* La3Au3Sb4 (I-43d): r2SCAN+rVV10 net magnetic moment μ 0.00 μ_B/atom
* Na5AgGe2S7 (C2/c): r²SCAN formation energy -0.97 eV per atom
* Zn3Ta2O8 (C2/c): QSGW computed band gap Eg 7.14 eV [expt.: band gap = 4.5 eV (powder, UV-Vis diffuse reflectance)]
* BaMg2Bi2 (P-3m1): r2SCAN+rVV10 average volume per atom 33.8 Å^3/atom [expt.: volume = 33.63 Å³/atom (diffraction)]
* YMgSn2 (301) (I-42m): r²SCAN surface energy σ 0.88 J/m2
* Ba2NdSbO6 (R-3): HSE (remark: 4f levels left out) computed band gap Eg 5.73 eV
* half-Heusler NbCoSb (F-43m), (111) surface: r²SCAN surface energy σ 1.18 J/m2
* 4Hb-TaSe2: r2SCAN+rVV10 average volume per atom 22.0 Å^3/atom [expt.: volume = 21.75 Å³/atom (diffraction)]
* RuVTe3 (P21/m), compare: mixture: RPBE against the same mixture relaxed again RPBE energy relative to the mixture of competing phases 49 meV per atom
* SrY2O4 (Pnma): r2SCAN+rVV10 average volume per atom 14.5 Å^3/atom [expt.: volume = 14.58 Å³/atom (diffraction)]
* Sc2O3 (R-3): r²SCAN calculated density 3.84 g/cc, energy above the lowest-energy combination of other phases 29 meV per atom, cohesive energy of the solid 7.14 eV per atom [expt.: Sc2O3 (Ia-3): cohesive energy = 7.07 eV per atom (heats of formation); Sc2O3 (cubic, Ia-3): density = 3860 kg/m³]
* Y2AlVO6 (P21/c): r²SCAN computed band gap Eg 0.45 eV